DFT results

Calculations on RuAl2 in I4/mmm with GGA-PBEsol yield a volume of 13.7 Å³ per atom. With SevenNet-0+D3(BJ) (machine-learned potential), we obtain for Hf2ZrTiO8 in Pm, monoclinic (+4.5% biaxial strain in the (010) plane) a volume of 11.9 Å³ per atom. With MACE-MPA-0 (machine-learned potential), we obtain for Th2P2SeS in P21/m, monoclinic (at 2 GPa) a volume of 21.7 Å³ per atom. With r²SCAN, we obtain for YAlN2 in R-3m a volume of 11.4 Å³ per atom. Calculations on Mg4STe3 in P-4m2, tetragonal with GGA-PBE yield a volume of 31.2 Å³ per atom. With GGA-PBE, we obtain for TaRuCoAl in P4mm, tetragonal a volume of 14.1 Å³ per atom. Experiment gives Fe2H3P3O9 (P63/m) a volume of 12.07 Å³/atom (293 K, diffraction). Calculations on Fe2H3P3O9 in P63/m, hexagonal with MACE-MPA-0 (machine-learned potential) (remark: not the ground state) yield a volume of 13.3 Å³ per atom. In the lab, LiZnP (F-43m) shows a volume of 16.08 Å³/atom (diffraction). With GGA-PBE, we obtain for LiZnP in F-43m a volume of 15.8 Å³ per atom. Calculations on CeAsO in P4/nmm, tetragonal with MACE-MPA-0 (machine-learned potential) yield a volume of 17.7 Å³ per atom. With r2SCAN+rVV10, we obtain for SiGe in Pmma (-1.2% biaxial strain in the (100) plane) a volume of 20.9 Å³ per atom. Experiment gives MgO (Fm-3m) at ambient pressure a volume of 9.34 Å³/atom (diffraction). Calculations on B4 magnesia (at 6 GPa) with rigid-ion Morse (force field) yield a volume of 10.9 Å³ per atom. With GGA-PBE, we obtain for HoFe2SiC in Cmcm a volume of 13.1 Å³ per atom. Calculations on W2MoSi6 in C222, orthorhombic with PET-OMAD-S (machine-learned potential) yield a volume of 13.3 Å³ per atom. Calculations on Ta2CN in Pmmm, orthorhombic with GGA-PBE yield a volume of 11.1 Å³ per atom. Experimentally, PbSnO3 (Fd-3m) has a volume of 15.39 Å³/atom (diffraction). With r²SCAN, we obtain for cubic perovskite lead metastannate a volume of 13.6 Å³ per atom. Calculations on O3-sodium cobalt oxide in R-3m, rhombohedral (-4.5% uniaxial strain along [0001]) with GGA-PBEsol yield a volume of 9.0 Å³ per atom.